First-principles data

When scandium replacing tin in stannite-type copper cadmium tin selenide (1 in 4) is calculated with r2SCAN meta-GGA, the substitution energy E_sub is -2.7 eV. We ran r2SCAN meta-GGA on the (110) surface of Hf2FePtSb2 (I-42d) (8.8 Å film) and found that its ionization energy is 4.1 eV. When sulfur replacing oxygen in ferroelectric lithium tantalate (1 in 24) is calculated with r2SCAN meta-GGA, the theoretical max. energy gap near EF is 2.819 eV and the theoretical energy of the lowest unoccupied state relative to the highest occupied state is 2.819 eV. Measurements on undoped LiTaO3 (R3c) find a band gap of 4.53 eV (powder, diffuse reflectance). When tantalum replacing tungsten in barium zinc tungstate (Ba2ZnWO6) (Fm-3m, no. 225) (1 in 4) is calculated with DFT-LDA, the largest atomic spin magnetic moment is 0.055 μ_B. When a neutral vacant magnesium site (5-fold site) in magnesium boron nitride (Mg3BN3) (P4/mmm, no. 123) (56-atom cell, from the pure elements) is calculated with GGA-PBEsol (remark: doubtful), the E_form is 3.2 eV. We ran GGA-PBEsol on Br substituting for Te (site 1 of 2) in La8GeP3Te4 (R-3m) (1 in 8) and found that its substitution energy E_sub is -0.2 eV. We ran GGA-PBEsol on a neutral vacant aluminum site (7-fold site) in SrCu2Al3 (Cmcm, no. 63) (24-atom cell) and found that its DOS within ~0.4 eV of EF is 0.330 states/eV per atom. When gold replacing cobalt in Fe4CoAl5 (P4/mmm, no. 123) (1 in 4) is calculated with BEEF-vdW (remark: doubtful), the total spin magnetic moment of the cell is 9.09 μ_B. When a (11-20)-oriented surface of ordered Na0.5Li0.5BeAs (P-3m1, no. 164) (7.6 Å film) is calculated with r2SCAN meta-GGA, the surface energy σ is 0.7 J/m². We ran r2SCAN meta-GGA on ordered Hf0.2Ti0.8C (I4/m, no. 87) and found that its unit-cell edge length a is 6.950 Å and its unit-cell parameter c is 4.407 Å. We ran TM on a neutral O vacancy in Li3BaTa4O12 (Im-3) (40-atom cell) and found that its DOS within ~0.4 eV of EF is 0.171 states/eV per atom. When fluorine replacing oxygen (site 4 of 8) in LaAlTa2O8 (Cm, no. 8) (12.5% F) is calculated with revPBE0, the theoretical energy of the lowest unoccupied state relative to the highest occupied state is 0.000 eV. We ran HISS on the (100) surface of CaPbO3 (Pnma) (8.9 Å film) and found that its CBM depth below vacuum is 5.1 eV. When Ga2Al3P5 (Cm) is calculated with GGA-PBEsol, the absorption edge at α = 10 μm⁻¹ is 2.964 eV, the optical reflectivity at a wavelength of 589 nm is 31.50 %, the n at 589 nm is 3.558, the k at 589 nm is 0.008, the n at 193 nm is 1.202 and the k at 193 nm is 2.770. When MgAg2GeO4 (I-4, no. 82) is calculated with MACE-MPA-0 (machine-learned potential), the volume per atom is 14 A^3/atom. When a neutral In-on-Y antisite in YInGeS4 (P21) (28-atom cell, from the pure elements) is calculated with HSE06 hybrid DFT (remark: doubtful: it includes the strain energy of another functional's geometry), the E_form is 4.7 eV.